Calculated properties

[PBE+D3(BJ)] Al3As2B3N4 (space group Amm2): density = 3.151 g/cm³, mean distance to the nearest neighbour = 1.654 Å, lattice constant a = 6.656 Å, lattice constant b = 2.828 Å, lattice constant c = 17.88 Å, mean distance from the As site to its first shell of neighbours = 1.964 Å
[DFT-PBEsol] Cr4N3 (space group I4/mmm) (remark: doubtful): density = 6.698 g/cm³, mean distance to the nearest neighbour = 1.973 Å, lattice constant a = 3.975 Å, lattice constant c = 7.846 Å, mean distance from the Cr site to its first shell of neighbours = 1.986 Å
[DFT-PBEsol] AuNi2Sn (space group Ama2): density = 12.43 g/cm³, mean distance to the nearest neighbour = 2.583 Å, lattice constant a = 4.424 Å, lattice constant b = 9.738 Å, lattice constant c = 5.373 Å, mean distance from the Ni site to its 12 nearest neighbours = 2.730 Å
[DFT-PBEsol] NiTiSb (space group F-43m): density = 7.483 g/cm³, mean distance to the nearest neighbour = 2.543 Å, lattice constant a = 5.874 Å, mean distance from the Ti site to its 4 nearest neighbours = 2.543 Å; vs observed: a = 5.878 Å (diffraction)